formula & symmetry & system & method & remark & result & experimental value \\
\hline
zinc blende GaP & F-43m, No. 216 & - & PBEsol & - & volume 20.1 A^3/atom & volume = 20.24 Å³/atom (diffraction) \\
In2CTe & R3m & - & PBE & doubtful & modulus of rigidity (Hill average) 20.11 GPa; polycrystalline Young's modulus (Hill) 52.68 GPa; C11 98.42 GPa; C12 34.48 GPa; C13 19.48 GPa; C33 77.74 GPa & - \\
In3Al2AsSb4 & Cm, No. 8 & Cd substituting for In (site 2 of 3), 1 out of 9 & PBE & - & unit-cell edge length a 14.96 angstrom; cell length b 4.440 angstrom; unit-cell parameter c 11.05 angstrom; mean distance between the dopant and its 4 nearest neighbours 2.790 angstrom; ΔV_atom/V_atom -0.923 % & - \\
chromium manganese telluride CrMn3Te4 & P-3m1, No. 164 & (10-10) facet, 3.6 Å slab & PBEsol & not the ground state & ⟨dNN⟩ 2.750 angstrom; distance between the top and bottom atomic planes of the slab 2.596 angstrom; minimum interatomic distance 2.742 angstrom & - \\